Simulation summary

## α-bismuth ferrite, (0001)-plane biaxial strain: -0.75%
SevenNet-0 (machine-learned potential) results
energy relative to the unstrained cell: 0.915 meV/atom
mean in-plane stress, positive in tension: -1.532 GPa

## WMoTe4 in P-3m1, -1.6% biaxial strain in the (0001) plane
GGA-PBEsol results
mean electron mass: 0.43 electron masses

## HfTiN2 in P4/mmm
GGA-PBE results
elastic constant C13: 114.9 GPa
elastic constant C33: 589.6 GPa
elastic constant C44: 137.8 GPa
Poisson's ratio (Hill average): 0.235
longitudinal speed of sound in a polycrystal: 7.130 km/s
transverse speed of sound in a polycrystal: 4.195 km/s

## TlGaSeTe in #160, +3.6% shear deformation between [1-100] and [0001]
PBE+D3(BJ) results
energy relative to the unstrained cell: 1.878 meV/atom
shear stress: 0.589 GPa

## KScBr4 in #65, +3% shear deformation between [001] and [100]
GGA-PBE results
hole mass (harmonic mean over directions): 2.661 m_e
energy relative to the unstrained cell: 1.629 meV/atom
shear stress: 0.471 GPa

## gallium antimonide (GaSb) in #119, 1.5 GPa
LAK results
density of states within about 0.2 eV of the Fermi level: 0.338 states/eV per atom
mean Fermi velocity: 13.31 10⁵ m/s

## GaB4P5 in #8, (001)-plane biaxial strain: -1.2%
GGA-PBEsol results
computed smallest direct gap: 0.468 eV

## NbWS4 in #187
LDA results
volume: 18 Å³ per atom

## LiMgGa2Ge2 in P3m1, +4.5% shear strain between [0001] and [1-100]
LDA results
density of states within about 0.2 eV of the Fermi level: 0.295 states/eV per atom

## ordered Ga0.6Al0.4N in #119
GGA-PBE results
volume: 11 Å³ per atom

## BiScO3 in R3c
GGA-PBE results
volume: 14 Å³ per atom
experiment: BiScO3 (C2): volume = 13.73 Å³/atom (diffraction)

## bismuth oxybromide (BiOBr) in #62, (001)-plane biaxial strain: +0.75%
r2SCAN+D4 results
mean electron mass: 0.60 electron masses

## AgH4GaO4 in #10
PBE+D3(BJ) results
mean distance from the Ag site to its 6 nearest neighbours: 2.495 Å

## InGa3Se3S in #156
vdW-DF results
mean electron mass: 0.13 electron masses

## ordered Cd0.875Hg0.125Se in #156
GGA-PBEsol results
remark: doubtful: the gap is so narrow that the bands may be crossed or inverted
computed smallest direct gap: 0.136 eV

## calcium stannate (CaSnO3) in #221, lattice parameters set to PbSnO3 values
HSE06@PBE results
computed smallest direct gap: 3.378 eV

## SrCaCu2O4 in #139, (001) biaxial strain, ε∥ = +1%, ε⊥ = 0
CHGNet 0.3.0 (machine-learned potential) results
energy relative to the unstrained cell: 2.852 meV/atom
mean in-plane stress, positive in tension: 3.521 GPa

## In2SeS in R3m
r2SCAN+D3(BJ) results
volume: 28 Å³ per atom

## MnRh in Pm-3m, +2% biaxial strain in the (001) plane
GGA-PBEsol results
density: 9.659 g/cm³
mean distance to the nearest neighbour: 2.603 Å
shortest distance from Rh to its first shell of neighbours: 2.603 Å
longest distance from Rh to its first shell of neighbours: 2.603 Å
strain normal to the (001) plane: -2.193 %

## PbAsO3 in #225
MACE-MPA-0 (machine-learned potential) results
volume: 13 Å³ per atom

## WFe in #65
TPSS results
net moment: 0.0 μB per atom

## PbSi4C5 in #119
BLYP results
remark: doubtful: it includes the strain energy of another functional's geometry
energy of formation: 0.2 eV per atom

## alpha-scandium
PBEsol+U results
volume: 24 Å³ per atom
experiment: volume = 24.81 Å³/atom (diffraction)

## ruthenium monosilicide (RuSi) in #62
GGA-PBEsol results
density of states within about 0.2 eV of the Fermi level: 0.690 states/eV per atom

## rutile titanium dioxide in #136, under uniaxial strain of -2% in the [001] direction
GFN1-xTB (tight binding) results
energy relative to the unstrained cell: 3.161 meV/atom
uniaxial stress, positive in tension: -5.558 GPa

## BaCrSi3O9 in #188
r²SCAN results
largest spin moment on one atom: 2.020 μB

## B2NP in #35
PBE+D3(BJ) results
hole mass (harmonic mean over directions): 0.464 m_e

## ordered Ga0.5Al0.5N in #160, (11-20) biaxial strain, ε∥ = +3%, ε⊥ = 0
GGA-PBEsol results
lowest optical phonon at the zone centre (negative if imaginary): 176.9 cm⁻¹

## ordered In0.5Al0.5N in #122, (001)-plane biaxial strain: +2.4%
MACE-MPA-0+D3(BJ) (machine-learned potential) results
volume: 13 Å³ per atom

## Pb2FeNbO6 in #123
RPBE results
density of states within about 0.2 eV of the Fermi level: 0.239 states/eV per atom
spin polarisation near the Fermi level: -48.06 %
largest spin moment on one atom: 3.666 μB
experiment: PbFe0.5Nb0.5O3 (alloy, rhombohedral perovskite, R3): ordered moment = 2.55 μB (polycrystal, for Fe, 4.2 K, neutron diffraction)

## Li6Hf2O7 in #15, (001)-plane biaxial strain: +1.5%
PET-OMat-S (machine-learned potential) results
volume: 11 Å³ per atom

## WSeTe in #186, (0001)-plane biaxial strain: -0.75%
SevenNet-0+D3(BJ) (machine-learned potential) results
energy relative to the unstrained cell: 1.348 meV/atom
mean in-plane stress, positive in tension: -1.295 GPa